Simulation summary

With PBEsol+DMFT at 600 K with a fixed double counting, paramagnetic, we obtain for Ti4Fe16AlSi11 (I4/mmm, tetragonal) (double counting: fixed, bands: pbesol, kelvin: 600) an energy gap from paramagnetic DMFT of 0.0 eV, a mass enhancement m*/m from DFT+DMFT of 1.22, an electronic specific heat coefficient γ per formula unit from dynamical mean-field theory of 9.0 mJ/(mol K²), a largest long-time local moment (z component, paramagnetic DMFT) of 0.04 μ_B and a max. local √⟨m_z²⟩ (DMFT) of 1.59 μ_B. With DFT-r2SCAN, we obtain for ReFeNi2 (Pmmm) a magnetic moment per atom of 1.01 Bohr magnetons per atom. With DFT-r2SCAN, we obtain for Sc2Ag3Ge3 (Pm, monoclinic) an E_form of -0.40 eV atom⁻¹. With DFT-r2SCAN, we obtain for La3Au5Si2 (Cmcm, orthorhombic) a magnetic moment per atom of 0.00 Bohr magnetons per atom. Calculations on CaY2OTe3 (Imm2) with r2SCAN+rVV10 yield a density ρ of 4.62 g/cm³, an energy above the lowest-energy combination of other phases of 181 meV per atom and a cohesive energy of 5.19 eV atom⁻¹. Calculations on Sr2Ga2Ta2O9 (P-3m1, trigonal) with DFT-r2SCAN yield a calculated Eg (direct) of 3.03 eV. Calculations on BiGaO3 (R3c, rhombohedral) with DFT-HSE06 yield a calculated bandgap of 4.30 eV. With r2SCAN+rVV10, we obtain for CsSmSe2 (R-3m) an E_form of -2.04 eV atom⁻¹. Calculations on V5Ga2P (I4/mcm) with DFT-r2SCAN (remark: the magnetic order is undecided) yield a magnetic moment per atom of 0.00 Bohr magnetons per atom. With DFT-r2SCAN, we obtain for Li4O (Pmmn, orthorhombic) a density ρ of 1.09 g/cm³, an energy above the lowest-energy combination of other phases of 35 meV per atom, a cohesive energy of 2.98 eV atom⁻¹ and a total DOS at the Fermi energy of 0.17 per eV per atom. With r2SCAN+U, we obtain for CaAgCoF6 (P212121, orthorhombic) an atomic volume of 14.3 A^3/atom. With PBE0, we obtain for SiO2 (I-42d, tetragonal) an E_form of -2.81 eV atom⁻¹. In the lab, SiO2 (alpha quartz, P3121) shows a formation enthalpy of -910.94 kJ/mol, or -3.1471 eV/atom. Calculations on CrIr2 (Cmcm, orthorhombic) with DFT-r2SCAN yield an atomic volume of 13.7 A^3/atom. With DFT-r2SCAN, we obtain for Ba3GaTiN4 (P-1, triclinic) an atomic volume of 18.6 A^3/atom. With r2SCAN+rVV10, we obtain for La2FeS4 (Pbam) an E_form of -1.84 eV atom⁻¹. Calculations on HfB4O8 (Pnma, orthorhombic) with DFT-HSE06 yield a calculated bandgap of 5.84 eV. With DFT-HSE06, we obtain for Cd2PCl (P-4m2, tetragonal) a calculated Eg (direct) of 2.11 eV and a calculated band gap including spin-orbit coupling of 1.95 eV. Calculations on MnFe3 (Pm-3m, cubic) with DFT-r2SCAN yield an E_form of 0.11 eV atom⁻¹. With DFT-PBEsol, we obtain for SrLaFeTiBN3 (P4/nmm, tetragonal) an atomic volume of 13.4 A^3/atom. With DFT-r2SCAN, we obtain for La2O3 (R-3c, rhombohedral) a density ρ of 6.14 g/cm³ and a cohesive energy of 6.91 eV atom⁻¹. In the lab, La2O3 (P-3m1) shows a density of 6.51 g/cm³ (approximate) and a cohesive energy of 7.0141 eV per atom (0 K). Calculations on Al3NTe3 (P63/m) with r2SCAN+rVV10 yield a density ρ of 3.95 g/cm³, an energy above the lowest-energy combination of other phases of 112 meV per atom and a cohesive energy of 4.11 eV atom⁻¹. Calculations on LaYFe2Si2 (P4/nmm, tetragonal) with DFT-r2SCAN yield an E_form of -0.51 eV atom⁻¹. With r2SCAN+U, we obtain for Sc3MoO6 (Ia-3, cubic) a density ρ of 4.52 g/cm³ and an energy above the lowest-energy combination of other phases of -12 meV per atom. With DFT-r2SCAN, we obtain for Li3B4O6N (R3) an atomic volume of 6.8 A^3/atom. With r2SCAN+U, we obtain for V2O3 (P-1) a density ρ of 4.79 g/cm³ and an energy above the lowest-energy combination of other phases of 29 meV per atom. Experimentally, V2O3 (corundum, R-3c) has a density of 4.87 g/cm³ (given as specific gravity). Calculations on the (310) surface of Li2NiRh5B2 (P4/mbm) with DFT-r2SCAN yield a specific surface energy of 1.83 J m⁻². Calculations on pyrite-type OsTe2 (compare: structure) with DFT-PBEsol yield a volume calculated with the PBEsol functional of 21.77 A^3/atom and a PBEsol formation energy of -0.097 eV atom⁻¹. Measurements on it find a volume of 21.81 Å³/atom (diffraction). Calculations on CuInAlTe4 (C2221, orthorhombic) with r2SCAN+rVV10 yield a density ρ of 5.39 g/cm³, an energy above the lowest-energy combination of other phases of 22 meV per atom and a cohesive energy of 3.29 eV atom⁻¹. Calculations on RbBeSb (P-6m2, hexagonal) with DFT-r2SCAN yield a magnetic moment per atom of 0.00 Bohr magnetons per atom. With DFT-r2SCAN, we obtain for Nb3Fe8Zn (R3m) a magnetic moment per atom of 0.00 Bohr magnetons per atom. With DFT-r2SCAN, we obtain for Zn3Ti2N4 (P21/c, monoclinic) an E_form of -0.90 eV atom⁻¹. With derived from the RPA on the volume (on r2SCAN's orbitals), we obtain for rock-salt ThC a thorium density in the compound from the random-phase approximation of 9.97 g/cm³.